PET-OMAD-S (machine-learned potential) gives PtS (space group P42/m) a volume of 17 Å³/atom. As measured, PtS (P42/mmc) has a volume of 18.36 Å³/atom (diffraction).
r²SCAN gives MnNi6In (space group P4/mmm) a volume of 12 Å³/atom.
LAK predicts that RhPt3 (space group Pm-3m) ((001) biaxial strain, ε = +1.2%) has a volume of 16 Å³/atom.
PET-MAD-S 1.6 (machine-learned potential) predicts that AuCd2InSe4 (space group Cm) has a volume of 28 Å³/atom.
r²SCAN+rVV10 gives WOBr4 (space group I4) a volume of 26 Å³/atom.
r²SCAN predicts that Co4Ga3Sn (space group R-3m) has a volume of 13 Å³/atom.
GGA-PBEsol gives Sc5Pt4Ga (space group P4/mmm) a volume of 18 Å³/atom.
r²SCAN gives CsBe4As3 (space group P4/mmm) a volume of 19 Å³/atom.
r²SCAN predicts that Ta4Ni (space group I4/m) has a volume of 17 Å³/atom.
PET-OMAD-S (machine-learned potential) predicts that CdInPS (space group R3m) has a volume of 25 Å³/atom.
PET-OMat-S (machine-learned potential) gives MgAuP (space group P63/mmc) a volume of 19 Å³/atom.
SOGGA11 gives ThBi (space group Pm-3m) a volume of 29 Å³/atom.
r²SCAN predicts that Pb2Cd3S3Se2 (space group R3m) has a volume of 31 Å³/atom.
GGA-PBEsol gives La3HfN2 (space group I4/mmm) a volume of 21 Å³/atom.
GGA-PBEsol predicts that ordered In0.375Ga0.625As0.875Sb0.125 (space group Pm) has a volume of 25 Å³/atom.
MACE-MPA-0 (machine-learned potential) gives Ru4PtNi (space group Pm) (chemically ordered, Pm) a volume of 14 Å³/atom.